Calculated properties

- rutile SnO2 (space group P42/mnm), (100) surface, 9.5 Å film: DFT (LDA) theoretical smallest direct gap 1.394 eV [measured: bulk SnO2 (rutile, P42/mnm): band gap 3.59 eV]
- indium antimonide (InSb), (110) slab, roughly 9 angstroms thick: HSE06@PBE theoretical smallest direct gap 1.151 eV
- InGa₂As₃(010) slab (space group Imm2, orthorhombic), 18.7 Å slab: DFT-PBE theoretical smallest direct gap 0.457 eV
- NaLiCl2 (space group R-3m): DFT-PBE theoretical smallest direct gap 5.661 eV
- Janus SnSSe (space group P3m1, trigonal): PBE+D3 theoretical smallest direct gap 1.301 eV
- quartz (silica) (space group P3₂21, trigonal), (0001) face, 5.5 Å slab: PBEsol+D3(BJ) theoretical smallest direct gap 3.781 eV [measured: bulk SiO2 (P42/mnm): optical gap 8.75 eV (single crystal, 290 K, optical absorption threshold)]
- ferroelectric sodium nitrite(110) slab, 14.8 Å slab: DFT-PBEsol theoretical smallest direct gap 2.454 eV [measured: bulk NaNO2 (Imm2): optical gap 3.14 eV (single crystal, 298 K, approximate, optical absorption edge)]
- InAlO3 (space group C2/m): DFT-PBE theoretical smallest direct gap 2.458 eV
- LiAgTe (space group F-43m), (110) surface, 4.6 Å film: HSE06@PBE theoretical smallest direct gap 2.251 eV
- ordered In₀.₅Al₀.₅P₀.₅Sb₀.₅(11-20) slab (space group R3m, rhombohedral), 4.2 Å slab: DFT-r2SCAN theoretical smallest direct gap 1.990 eV
- Ga₂Al₂N₃P(11-20) slab (space group P3m1, trigonal), 8.3 Å slab: DFT-PBE theoretical smallest direct gap 0.793 eV
- rock-salt aluminum nitride: PBE0@PBE theoretical smallest direct gap 7.431 eV [measured: AlN (F-43m): smallest direct gap 5.93 eV (film, spectroscopic ellipsometry)]
- diamond (carbon), (111) face, d_slab = 12.4 Å, hydrogen termination: SCC-DFTB+LJ (tight binding) theoretical smallest direct gap 7.171 eV [measured: bulk C (diamond, Fd-3m): smallest direct gap 7.4 eV (single crystal, 300 K, type IIa, optical)]
- LiBeAs(100) slab (space group P4/nmm, tetragonal), 7.5 Å slab: DFT-HSE06 theoretical smallest direct gap 2.172 eV
- ferroelectric lithium tantalate(11-20) slab, 7.8 Å slab: DFT-r2SCAN theoretical smallest direct gap 3.453 eV [measured: bulk LiTaO3 (R3c): smallest direct gap 4.9 eV (298 K)]
- InSbSeTe2 (space group R3m), sheet, 1 layer: DFT-HSE06 theoretical smallest direct gap 1.268 eV